Calculated properties

Calculations on ordered WSe1.25Te0.75 [P3m1, No. 156] with PET-OMAD-S+D3(BJ) (machine-learned potential) yield an incompressibility of 72 GPa.
Calculations on zinc blende InP [F-43m, No. 216] with GGA-PBE yield an incompressibility of 59 GPa. Experiment gives it a bulk modulus of 71 GPa (from measured elastic constants).
With SevenNet-0 (machine-learned potential), we obtain for Y2ScBiO6 [R3, No. 146] an incompressibility of 135 GPa.
With GGA-PBEsol, we obtain for Ag3Sb [Pm-3m, No. 221] an incompressibility of 102 GPa.
Calculations on α-cristobalite SiO2 [P41212, No. 92] with PBE+D3(BJ) yield an incompressibility of 28 GPa. In experiments on it, the bulk modulus is 16.4 GPa (α-cristobalite, 298 K, adiabatic, Voigt-Reuss-Hill average).
With PET-OMat-S (machine-learned potential), we obtain for BaBi2Pb [P4/mmm, No. 123] an incompressibility of 36 GPa.
With GGA-PBEsol, we obtain for TiTaC2 [P4/mmm] an incompressibility of 309 GPa.
Calculations on InSb-I with PET-OMat-S (machine-learned potential) yield an incompressibility of 37 GPa. As measured, it has a bulk modulus of 48.1 GPa (single crystal, 0 K, ultrasonic pulses).
With GGA-PBE, we obtain for TaC [P-6m2, No. 187] (using the MoC cell parameters) an incompressibility of 428 GPa. When unstrained TaC (Fm-3m) is measured, the bulk modulus is 330 GPa.
With GGA-PBE, we obtain for MgTl2As2 [R-3m, No. 166] an incompressibility of 33 GPa.
Calculations on Sn2GeSiO8 [P-4m2, No. 115] with rigid-ion Morse (force field) yield an incompressibility of 95 GPa.
Calculations on ordered W0.5Mo0.5N [P63/mmc, No. 194] with GGA-PBE yield an incompressibility of 368 GPa.
With LDA, we obtain for rock-salt TiN [Fm-3m] an incompressibility of 325 GPa. When it is measured, the bulk modulus is 277 GPa.
With GGA-PBEsol, we obtain for KLaSn2O6 [Cmmm, No. 65] (using the KLaTi2O6 cell parameters) an incompressibility of 279 GPa.
With SevenNet-l3i5 (machine-learned potential), we obtain for simple cubic Bi [Pm-3m, No. 221] an incompressibility of 50 GPa. Experimentally, Bi (trigonal, R-3m) has a bulk modulus of 32.5 GPa (single crystal, 300 K, Reuss value from single-crystal elastic constants).
Calculations on CaGe2 [P-3m1, No. 164] with GGA-PBE yield an incompressibility of 50 GPa.
With revPBE+D3(BJ), we obtain for alpha-Al an incompressibility of 95 GPa. Measurements on Al (Fm-3m) find a bulk modulus of 75 GPa (293 K).
Calculations on Co3RuGeSi3 [R3, No. 146] with SevenNet-l3i5 (machine-learned potential) yield an incompressibility of 179 GPa.
Calculations on ZrSiC2 [P-4m2] with SevenNet-0 (machine-learned potential) (remark: doubtful: it relaxed to a cell whose proportions differ from the given one's by over 8%) yield an incompressibility of 129 GPa.
With r²SCAN, we obtain for HfWC [P3m1, No. 156] an incompressibility of 253 GPa.
With LDA, we obtain for SnSi2Ge3 [I-4m2, No. 119] an incompressibility of 75 GPa.
Calculations on CuAlTe2 [P3m1, No. 156] with PET-MAD-S 1.6+D3(BJ) (machine-learned potential) yield an incompressibility of 53 GPa.
Calculations on PdAu3 [Pm-3m, No. 221] (using the NiAu3 cell parameters) with PET-OMat-S (machine-learned potential) yield an incompressibility of 204 GPa.
With rev-vdW-DF2, we obtain for rock salt GeSe an incompressibility of 58 GPa. Measurements on GeSe (Pnma) find a bulk modulus of 37.9 GPa.
With GGA-PBEsol, we obtain for BiSb [Fm-3m, No. 225] an incompressibility of 58 GPa.
With MACE-MPA-0 (machine-learned potential), we obtain for MnFePt2 [Pmmm, No. 47] an incompressibility of 193 GPa.
With GGA-PBE, we obtain for YInO3 [R32, No. 155] an incompressibility of 143 GPa.
With PET-OMAD-S (machine-learned potential), we obtain for InGa2AlSb4 [Pm] an incompressibility of 48 GPa.
Calculations on KSrHfBiO6 [P42/mmc, No. 131] with SevenNet-0 (machine-learned potential) yield an incompressibility of 123 GPa.
Calculations on cubic SrZrO3 with LDA yield an incompressibility of 177 GPa. Experiment gives SrZrO3 (Pnma) a bulk modulus of 157 GPa (powder, quoted from McKnight et al. and Knight and Bull).
With PET-OMat-S (machine-learned potential), we obtain for CsMnSb [P4/nmm, No. 129] an incompressibility of 17 GPa.
With PET-OMat-S (machine-learned potential), we obtain for MgCoO2 [R3m, No. 160] (remark: not the ground state) an incompressibility of 118 GPa.